First-principles data

formula & space group & functional & cell volume per atom [Å³/atom] & experiment \\
\hline
Co$_2$Ni & Immm, No. 71 & DFT-r2SCAN & 10.6 & - \\
SrBr2 & I41/amd & DFT-r2SCAN & 42.7 & SrBr2 (P4/n): volume 32.22 Å³/atom (diffraction) \\
CeOF$_2$ & P6$_3$/mmc, No. 194 & r²SCAN+rVV10 & 11.9 & - \\
strontium diiodide (SrI$_2$) & Pnnm, No. 58 & vdW-DF3-opt2 & 45.5 & SrI2 (Pbca): volume 41.45 Å³/atom (diffraction) \\
CoNi3Pt4 & P4/mmm & DFT-r2SCAN & 13.2 & - \\
Cd3PCl3 & P-3m1 & DFT-PBE & 27.1 & volume 25.71 Å³/atom (diffraction) \\
Sr2Ir3Cu7 & P6/mmm & DFT-r2SCAN & 16.3 & - \\
CsLuO$_2$ & P6$_3$/mmc, No. 194 & DFT-HSE06 & 17.7 & - \\
Sr3I2Cl4 & R-3m & r²SCAN+rVV10 & 33.9 & - \\
Li$_2$Sr$_3$Zn$_2$P$_4$ & P$\bar{3}$m1, No. 164 & r²SCANh & 21.4 & - \\
T2-MgAl2C2 & P-3m1 & r²SCANh & 11.3 & volume 11.49 Å³/atom (298 K, diffraction) \\
cubic RhIrBe₂ & Fm3̄m, no. 225 & DFT-r2SCAN & 10.7 & - \\